First-principles data

Al3 In2 N6 Y1 (Cm, no. 8), (001) in-plane biaxial strain of +1% by PBE → calculated direct gap Eg,dir 1.659 eV
Al2 N3 Sc1 (P3m1, no. 156) by PBEsol0 → calculated direct gap Eg,dir 4.928 eV
Pb2HfTiO6 (P4mm), -2% biaxial strain in the (001) plane by PBE → calculated direct gap Eg,dir 2.768 eV
Mo1 S2, two-dimensional crystal, biaxial strain ε∥ = +4.5% by HSE06 → calculated direct gap Eg,dir 1.812 eV
Ge1 Si1 (Cm, no. 8) by HSEsol → calculated direct gap Eg,dir 0.921 eV
Mg1 O2 Zn1 (P4/mmm, no. 123) by HSE06 → calculated direct gap Eg,dir 4.981 eV [expt.: Mg1 O2 Zn1 (alloy, P63mc): band gap 4.5 eV (film)]
Ga1 In2 P3 (P3m1, no. 156), -0.75% strain applied along the [0001] axis by LDA → calculated direct gap Eg,dir 0.557 eV
Al4 In1 N6 Sc1 (Cm, no. 8) by PW91 → calculated direct gap Eg,dir 2.990 eV
Bi1 Sb3 Te6, two-dimensional crystal, biaxial strain ε∥ = +1% by PBEsol → calculated direct gap Eg,dir 0.916 eV
Hf1 O4 Si1 (I4_1/amd, no. 141) by PBE → calculated direct gap Eg,dir 5.580 eV
Pt1 S2 Se2 Sn1, two-dimensional crystal by HSE06 → calculated direct gap Eg,dir 1.891 eV
F4 Pb1 Sr1 (P4/nmm, no. 129) by PBEsol+D3(BJ) → calculated direct gap Eg,dir 4.097 eV